First-principles data

[DFT (PBEsol)] GaAlO3 (R32), +1.5% shear strain between [11-20] and [1-100]: mean electron effective mass = 0.31 electron masses
[r2SCAN meta-GGA] rhombohedral ScLuBiAlO₆ (R3): volume = 12.1 Å³ per atom
[DFT (PBE)] cubic BeDyFe₁₂ (Fm-3c): formation energy = 0.02 eV per atom
[DFT (PBE)] PdPtF6 (R-3): density = 5.986 g/cm³, mean distance to the nearest neighbour = 2.011 Å, lattice constant a = 5.264 Å, lattice constant c = 14.41 Å, mean distance from the Pd site to its 6 nearest neighbours = 2.134 Å [observed: a = 5.038, c = 14.316 Å (single crystal, X-ray diffraction)]
[PET-OMat-S (machine-learned potential)] InTe (Fm-3m), at 3 GPa (remark: without LO-TO splitting): highest zone-center phonon frequency = 89 cm⁻¹
[DFT-LDA] hexagonal WRuAs₂Cl₂ (P-6m2): theoretical band gap = 0.00 eV
[PET-OMat-S (machine-learned potential)] monoclinic Sc₄InAl₃N₈ (C2/m), +1% [100] uniaxial strain, lateral dimensions fixed: energy relative to the unstrained cell = 1.038 meV/atom, uniaxial stress, positive in tension = 3.075 GPa
[SevenNet-0 (machine-learned potential)] tetragonal YPbPS (P4/mmm): formation energy = -1.05 eV per atom
[DFT-LDA] Pb2LaNbO6 (Pmm2): mean electron effective mass = 0.39 electron masses
[HSE06@PBE] orthorhombic PbAs₂S₄ (Pnma), -1.5% [001] uniaxial strain: theoretical smallest direct gap = 1.546 eV
[MACE-MPA-0 (machine-learned potential)] hexagonal Nb₂AsP (P-6m2): shear modulus (Hill average) = 111.6 GPa, Young's modulus (Hill average) = 278.4 GPa, elastic constant C11 = 269.4 GPa, elastic constant C12 = 101.5 GPa, elastic constant C13 = 131.9 GPa, elastic constant C33 = 442.1 GPa
[RPBE] BaFe2P2 (I4/mmm): volume = 18.4 Å³ per atom [observed: volume = 18.35 Å³/atom (diffraction)]
[r2SCAN meta-GGA] Ga₂TeSe, sheet (remark: doubtful): electron affinity = 3.68 eV
[MACE-MPA-0 (machine-learned potential)] rhombohedral Mg₂AsBr (R-3m): elastic constant C44 = 9.14 GPa
[DFT (PBEsol)] orthorhombic TaNb₂VO₁₀ (Amm2), biaxial ε_∥ = +2%, (100) plane: volume = 16.9 Å³ per atom
[SevenNet-0 (machine-learned potential)] rhombohedral MgRuP₂ (R3m) (remark: doubtful: it relaxed to a cell whose proportions differ from the given one's by over 8%; without LO-TO splitting): highest zone-center phonon frequency = 428 cm⁻¹